DFT results

Zn₂InAlO₅ in P6₃/mmc, +1% equibiaxial strain in (0001) / r²SCAN / calculated bandgap: 2.2 eV
NaMgBO₃ in C2/c, -1% uniaxial strain parallel to [100] / PBE / cell parameter a: 5.007 angstrom / b-axis length: 8.903 angstrom / lattice parameter c: 5.586 angstrom / density: 2.871 g/cm³ / average nearest-neighbour interatomic distance: 1.689 angstrom / distance from magnesium to the closest atom in its first coordination shell: 2.081 angstrom; vs lab value: NaMgBO3 (C2/c): a = 5.013, b = 8.801, c = 5.528 Å (295 K, powder X-ray diffraction, on the paper's own axes)
Pd₂PtNi₅ in P4/mmm / PBE / total magnetic moment per atom: 0.5 Bohr magnetons per atom
SbSBr in Pnma / r2SCAN+D3(BJ) / density: 4.828 g/cm³ / average nearest-neighbour interatomic distance: 2.633 angstrom / cell parameter a: 8.330 angstrom / b-axis length: 3.943 angstrom / lattice parameter c: 9.791 angstrom / mean Br-site bond distance (CN = 2): 2.925 angstrom; vs lab value: density 4.94 g/cm³ (298 K, X-ray), a = 8.26, b = 3.97, c = 9.79 Å (diffraction, on the paper's own axes)
Ni3Fe in Pmmn / r²SCAN / total magnetic moment per atom: 1.3 Bohr magnetons per atom; vs lab value: Fe0.25Ni0.75 (Pm-3m): saturation moment per atom 1.22 μB (single crystal, 300 K, atomically ordered, volume magnetization)
CdZn₂Te₃ in P3m1, at 2 gigapascals / SevenNet-l3i5 (machine-learned potential) / atomic volume: 30 Å3/atom
NiAg in R3̄m / PBEsol / calculated bandgap: 0.0 eV
InCu₇O₄ in P2/m / PBE / calculated minimum vertical band gap: 0.744 eV
BaSrSn₆ in Fm3̄m / PBE (remark: doubtful: the k-mesh, or the interpolation on it, may be too coarse) / density of states N(E) averaged over approximately EF ± 0.2 eV: 0.365 states/eV per atom
TaNbC₂ in P6̄m2, +0.75% equibiaxial strain in (0001) / WC / atomic volume: 11 Å3/atom
Al3As2Sb in P3m1 / PBEsol / CBM effective mass: 0.33 mₑ
MoAl4 in Immm, at 2 GPa / LDA / density of states N(E) averaged over approximately EF ± 0.2 eV: 0.618 states/eV per atom / largest local magnetic moment (spin contribution): 0.000 Bohr magnetons
Sc3GaN4 in C2/m / HSE06 / calculated bandgap: 1.6 eV
ScNbSi₂ in Pmc2₁, -1% equibiaxial strain in (001) / PW91 / density of states N(E) averaged over approximately EF ± 0.2 eV: 0.267 states/eV per atom
SnGe3Se4 in C2/m / PET-OMat-S (machine-learned potential) / atomic volume: 24 Å3/atom
Ga6PAs2Sb3 in P3m1 / r²SCAN / min. optical phonon freq. at Γ (imag. as negative): 34.46 cm^-1
Sc₂O₂Se in I4/mmm, at 15 gigapascals / PBE / CBM effective mass: 3.78 mₑ
trigonal Se / PBE / K0: 11 GPa; vs lab value: bulk modulus 8.3 GPa (298 K)
SnO2 in P42/nmc / PBEsol (remark: doubtful) / average nearest-neighbour interatomic distance: 2.037 angstrom / mean Sn-site bond distance (CN = 4): 2.037 angstrom
Fe₂CoPt₂ in I4mm / PET-OMat-S (machine-learned potential) / C44: 101.7 GPa
SnSiSSe₃, ultrathin sheet / r²SCAN (remark: doubtful) / electron affinity (EA): 5.6 eV
Y3AlN4 in Cmmm, Immm order with 42% unlike pairs / PBEsol / formation energy per atom: -1.5 eV atom⁻¹
Ta2Nb3TiC6 in Pm / LDA / density of states N(E) averaged over approximately EF ± 0.4 eV: 0.342 states/eV per atom
SnPbSi₆ in R3m / LDA / atomic volume: 23 Å3/atom